Computed values

Compound, Symmetry, System, lab value, Functional, Remark, Atomic volume [Å³/atom]
NiMg₃O₄, Pm-3m, -, -, DFT (LDA), not the ground state, 8.8
Ni₈GeSi₇, Pm, under uniaxial strain of +3% in the [100] direction, -, DFT-PBE, -, 12.5
ZrSi₅C₅Sn, P3m1, -, -, DFT-PBEsol, -, 13.0
YNaSe₂, R-3m, -, -, MACE-MPA-0+D3(BJ) (machine-learned potential), -, 24.9
Ge₅Si₃, P3m1, under uniaxial strain of -0.8% in the [11-20] direction, -, GFN1-xTB (tight binding), -, 23.2
Pb₃SSe₂, I4/mmm, -, -, DFT-PBEsol, -, 27.5
Al₃Cu, C2/m, -, -, optB88-vdW, -, 15.2
Ti₂Hf₂C₃N, R3m, at 12 gigapascals, -, optB88-vdW, -, 10.7
H₂CdSnO₄, Pm, -, -, DFT (LDA), -, 9.7
Ge₃Si, P-6m2, under uniaxial strain of +1% in the [0001] direction, -, DFT-PBEsol, -, 22.3
fct iron platinum, -, "biaxial ε∥ = +1%, (001) plane", unstrained FePt (P4/mmm): volume = 13.80 Å³/atom (diffraction), DFT (LDA), -, 13.1
InP, P-6m2, -, InP (F-43m): volume = 25.27 Å³/atom (diffraction), DFT (LDA), -, 20.7
Mg2Zn3S4Se, R3m, +4.5% uniaxial strain along [11-20], -, DFT-PBE, -, 22.3
CsTlClBr, P4mm, -, -, DFT (LDA), -, 37.1
NiMnBa₂O₆, P4/mmm, under uniaxial strain of +0.5% in the [110] direction, -, PET-OMat-S (machine-learned potential), -, 13.2
Cd₂Zn₂SSeTe₂, Pmm2, -, -, PET-OMat-S (machine-learned potential), -, 28.7
SiSn, P3m1, -, -, DFT-PBEsol, -, 26.8
Zn6SeTe5, Cm, -, -, DFT-PBEsol, -, 27.0
CoRh, R-3m, -, -, revTPSS, -, 12.2
hexagonal cadmium telluride, -, -, CdTe (F-43m): volume = 34.01 Å³/atom (diffraction), PET-OMat-S+D3(BJ) (machine-learned potential), -, 34.7
Ruddlesden–Popper Ta₂SrLi₂O₇, I4/mmm, -, volume = 11.83 Å³/atom (diffraction), DFT-PBE, -, 12.2
Ga₆PdCe, P4/mmm, -, -, DFT-PBEsol, -, 18.3
WFe₃Sb₄, P2/m, -, -, DFT-PBEsol, -, 17.8
MoCoSi, P-62m, +0.75% uniaxial strain along [11-20], -, PET-MAD-S 1.6 (machine-learned potential), -, 12.4
Sn₄AuPdSb₄, C222, -, -, DFT-PBEsol, -, 24.7
B2 ScMg, Pm-3m, under uniaxial strain of -1.6% in the [110] direction, -, PET-MAD-S 1.6 (machine-learned potential), -, 23.2
Ta₂TiZrSi₂, Amm2, at 6 gigapascals, -, DFT (LDA), -, 15.7
GaAlN2, P3m1, -, -, PET-OMat-S+D3(BJ) (machine-learned potential), -, 11.0
NiPd₂Pt, Pmm2, -, -, PET-OMat-S (machine-learned potential), -, 14.4
NbSiC2, P3m1, -, -, DFT-PBEsol, -, 12.1
MoW₃S₈, Pmm2, "biaxial ε∥ = -1.2%, (010) plane", -, PBE+D3(BJ), -, 17.0
ZnMgO₂, R3m, -, -, PBE+D3, -, 12.1